{"formula": "inverse spinel NiFe2O4", "sg": "Imma", "case": "transition: Curie", "xc": "r2SCAN+U fit to orders, Monte Carlo", "Curie temperature by the fit to orders [K]": 719, "lab value": "NiFe2O4 (trevorite, Fd-3m): Curie temperature 585 °C"}
{"formula": "Zr2Co2BeSi", "sg": "Pmc21", "xc": "r²SCAN", "net magnetic moment [μB per atom]": 0.01}
{"formula": "BaPd2P2", "sg": "P4/mmm", "xc": "r2SCAN+rVV10", "theoretical band gap [eV]": 0.00}
{"formula": "KCr4S8", "sg": "P-6m2", "xc": "GGA-PBEsol", "theoretical least direct gap [eV]": 0.11}
{"formula": "EuPdPt", "sg": "Cmcm", "xc": "r²SCAN", "largest atomic moment [μB]": 6.82, "magnetisation [T]": 1.39, "size of the spin polarisation at Fermi level [%]": 69, "lead of parallel spins over the best other order [meV per magnetic atom]": 25}
{"formula": "CaHfN2", "sg": "R-3m", "xc": "r²SCAN", "density [g/cm³]": 7.88, "cohesive energy [eV/atom]": 6.32}
{"formula": "MnBr2", "sg": "P-31m", "case": "transition: Curie", "xc": "r2SCAN+U+rVV10 fit to orders", "Curie-Weiss temperature by the fit to orders [K]": -126, "magnon bandwidth by the fit to orders [meV]": 19, "spin-wave stiffness by the fit to orders [meV Å²]": 131, "lab value": "MnBr2 (P-3m1): Curie-Weiss temperature -2 K"}
{"formula": "Fe2RuRh", "sg": "Fm-3m", "xc": "r²SCAN", "volume [Å³ per atom]": 13.4}
{"formula": "MgInBr3", "sg": "Pnma", "xc": "GGA-PBE", "volume [Å³ per atom]": 31.1, "lab value": "volume 28.69 Å³/atom (diffraction)"}
{"formula": "ilmenite-type MnVO3", "sg": "P-1", "xc": "r2SCAN+U", "density [g/cm³]": 4.82}
{"formula": "BiScO2Cl2", "sg": "P4mm", "xc": "r2SCAN+rVV10", "net magnetic moment [μB per atom]": 0.00}
{"formula": "Li2Fe3RuO8", "sg": "P63mc", "xc": "r2SCAN+U", "formation energy [eV per atom]": -1.71}
{"formula": "CaCu5-type YCo5", "xc": "r²SCAN", "volume [Å³ per atom]": 13.8, "lab value": "volume 14.02 Å³/atom (diffraction)"}
{"formula": "CsCr3As3", "sg": "P21/m", "xc": "r²SCAN", "formation energy [eV per atom]": -0.33}
{"formula": "Ba2Ru3In", "sg": "R-3m", "xc": "r²SCAN", "density [g/cm³]": 8.63, "cohesive energy [eV/atom]": 3.96, "states at Fermi level [per eV per atom]": 0.671}
{"formula": "rock-salt GeS", "sg": "Fm-3m", "xc": "GGA-PBE", "net magnetic moment [μB per atom]": 0.00}
{"formula": "KFeSe2", "sg": "P21/c", "xc": "r²SCAN", "density [g/cm³]": 3.69, "energy above competing phases [meV/atom]": 26, "cohesive energy [eV/atom]": 3.55}
{"formula": "lithium hexafluorostannate", "sg": "R-3", "xc": "r2SCAN+rVV10", "volume [Å³ per atom]": 11.7}
{"formula": "Cs2AgI3", "sg": "Pnma", "xc": "HSEsol", "theoretical band gap [eV]": 3.66}
{"formula": "SrNi6", "sg": "P-31m", "xc": "GGA-PBEsol", "theoretical band gap [eV]": 0.00}
{"formula": "KMnMoCl6", "sg": "Pmc21", "xc": "r2SCAN+U+rVV10", "formation energy [eV per atom]": -1.57}
{"formula": "PbAlF5", "sg": "P4/nmm", "xc": "HSE", "theoretical band gap [eV]": 5.80}
{"formula": "zinc-blende aluminum arsenide", "xc": "HSEsol", "volume [Å³ per atom]": 22.6, "lab value": "volume 22.67 Å³/atom (diffraction)"}
{"formula": "lanthanum nickel manganite", "sg": "I4/m", "xc": "r2SCAN+U", "theoretical band gap [eV]": 1.80, "lab value": "La2NiMnO6 (monoclinic B-site ordered double perovskite, P21/c): band gap 1.42 eV (ceramic, UV-visible absorption)"}